With optB88-vdW, we obtain for Ir2NbRu [P4/mmm, no. 123] a N(E) within ~0.2 eV of E_F of 0.700 states/eV per atom, an avg. Fermi velocity v_F of 5.188 10⁵ m/s, a Poisson's ratio ν_H in the Hill approximation of 0.266, a polycrystalline P-wave velocity of 5.787 km s⁻¹, a transverse acoustic velocity v_T in polycrystalline form of 3.268 km s⁻¹ and a θ_D^el of 438.7 K.
With DFT-LDA, we obtain for Ag2AlTi [Fm-3m, no. 225] an elastic tensor component C44 of 85.90 GPa and a Poisson's ratio ν_H in the Hill approximation of 0.390.
With GGA-PBEsol, we obtain for InSSbTe2 [Imm2, no. 44] a N(E) within ~0.2 eV of E_F of 0.488 states/eV per atom.
Calculations on BrF2Rb [R-3m, no. 166] with r²SCAN yield an electron effective mass of 1.16 m_0.
Calculations on C6N6O3 [P21, no. 4] (at p = 2 GPa) with HISS (remark: doubtful) yield a harmonic average of the effective mass of holes over crystal directions of 3.209 m_0.
With HSE, we obtain for Fe7Pd [I4/mmm, no. 139] a net spin moment of 2.56 μB/atom.
Calculations on α-F2Kr [I4/mmm, no. 139] (at p = 0.5 GPa) with HSE06+D3 yield a change in cell volume of -4.678 %.
Calculations on CoF2Hg [R-3m, no. 166] (spin arrangement: tetrahedral) with DFT-LDA yield a N(E) within ~0.4 eV of E_F of 0.775 states/eV per atom, a highest spin magnetic moment among all atomic sites of 2.374 Bohr magnetons and a ΔE with respect to the parallel-spin start of 112.4 meV per Co atom.
With r²SCAN, we obtain for PuRu [Pm-3m] (+1.6% uniaxial strain along [110]) (remark: doubtful) a N(E) within ~0.2 eV of E_F of 1.588 states/eV per atom, an avg. Fermi velocity v_F of 2.207 10⁵ m/s, a spin polarization near the Fermi level of 67.12 %, a highest spin magnetic moment among all atomic sites of 4.638 Bohr magnetons, a strain energy of 0.909 meV/atom and an applied uniaxial stress (σ > 0 for tension) of 1.021 GPa.
With PET-OMat-S+D3(BJ) (machine-learned potential), we obtain for BrCa4HN2 [R-3m, no. 166] a bulk modulus K of 55 GPa.
With GGA-PBEsol, we obtain for a freestanding sheet of S2Sn (biaxially strained in plane by +3%) an EA of 5.37 eV.
With HSE12s, we obtain for CoPd2PtTe6 [R-3, no. 148] (at p = 1.5 GPa) a theoretical energy band gap of 0.00 eV.
Calculations on Cd2Hg2STe3 [P3m1, no. 156] (under biaxial strain of +0.5% in the (0001) plane) with rMS-RPBEl yield a mean atomic volume of 33.7 Å^3/atom.
Calculations on L12 FeNi3 [Pm-3m, no. 221] with GGA-PBEsol yield a mean atomic volume of 10.6 Å^3/atom. In experiments on it, the volume is 11.14 Å³/atom (diffraction).
Calculations on F6MnTi [P-1, no. 2] (under biaxial strain of -1% in the (010) plane) with r²SCAN yield a theoretical energy band gap of 1.78 eV.
With r²SCAN, we obtain for C4NbW2Zr [C2/m, no. 12] (under biaxial strain of +1.6% in the (001) plane) a maximum first-shell bond length around niobium of 2.293 Å and an out-of-plane strain normal to (001) of -0.946 %.
With r²SCAN, we obtain for La2Pt3Hg3 [Amm2] a formation energy per atom of -0.72 eV atom⁻¹.
Calculations on AuCoCu4Sn6 [P-3m1, no. 164] with MACE-MPA-0 (machine-learned potential) yield a formation energy per atom of -0.05 eV atom⁻¹.
Calculations on Zn7Al [Fm-3m] with HISS yield a mean atomic volume of 15.2 Å^3/atom.
Calculations on Au2F8Sn [P-1, no. 2] with r2SCAN+D3(BJ) (remark: doubtful) yield an electron effective mass of 3.76 m_0.
Calculations on AlIrLiNb [P42/mmc, no. 131] with RPA@r2SCAN yield a ΔE relative to the F-43m configuration of 152.3 meV/atom.
Calculations on K4InBrCl4 [Cm] (-1.2% biaxial strain in the (001) plane) with r²SCAN yield a harmonic average of the effective mass of holes over crystal directions of 0.895 m_0, a strain energy of 1.267 meV/atom and a half-trace of the in-plane stress tensor (compression negative) of -0.439 GPa.
With MACE-MPA-0 (machine-learned potential), we obtain for CaO6Pb2Ti [P4mm, no. 99] (remark: without LO-TO splitting) a maximum zone-center phonon frequency (no LO-TO splitting) of 824 1/cm.
With HSE, we obtain for V2PdCu [P4/mmm] a formation energy per atom of -0.04 eV atom⁻¹.